Computed values

We ran HSE06 on Pt₂ZnCu₅ (space group No. 139) and found that its average volume per atom is 13.0 A^3/atom.

When Ta₂TiVSi₄ (space group No. 25) is calculated with r2SCAN+SOC, the average volume per atom is 14.9 A^3/atom.

We ran r²SCAN on Mo₂Pd₅Ir (space group No. 38) and found that its average volume per atom is 14.8 A^3/atom.

We ran HISS+SOC on HgMg₂S₂Se (space group No. 160) and found that its average volume per atom is 24.5 A^3/atom.

We ran GGA-PBEsol on BeCdSSe (space group P3m1) and found that its average volume per atom is 20.5 A^3/atom.

We ran SevenNet-l3i5 (machine-learned potential) on NbCr₂C₂ (space group No. 166) (+0.75% uniaxial strain along [1-100]) and found that its average volume per atom is 10.6 A^3/atom.

As measured, CdO (Fm-3m) has a volume of 12.94 Å³/atom (diffraction). When cadmium oxide (CdO) (space group No. 160) is calculated with GGA-PBEsol, the average volume per atom is 16.3 A^3/atom.

We ran PET-OMAD-S+D3(BJ) (machine-learned potential) on ScAs3S6 (space group R3m) and found that its average volume per atom is 19.0 A^3/atom.

We ran r2SCAN+SOC on Ti4RuCu (space group P4/mmm) and found that its average volume per atom is 15.3 A^3/atom.

When AlB₃N₄ (space group No. 8) is calculated with vdW-DF-C09, the average volume per atom is 8.5 A^3/atom.

When CsRb2MgBr5 (space group Immm) is calculated with r²SCAN, the average volume per atom is 37.3 A^3/atom.

We ran HSE12s on TaWTiC₃ (space group No. 146) and found that its average volume per atom is 10.7 A^3/atom.

In the lab, ZnCO3 (R-3c) shows a volume of 9.39 Å³/atom (diffraction). We ran PET-MAD-S 1.6 (machine-learned potential) on calcite-type zinc carbonate and found that its average volume per atom is 9.3 A^3/atom.

When GaSiCN (space group P3m1) is calculated with r²SCAN, the average volume per atom is 10.8 A^3/atom.

We ran MS0 on La2YLuO6 (space group P-6m2) and found that its average volume per atom is 20.2 A^3/atom.

We ran GGA-PBEsol on MgZnO2 (space group Pmc21) and found that its average volume per atom is 11.8 A^3/atom.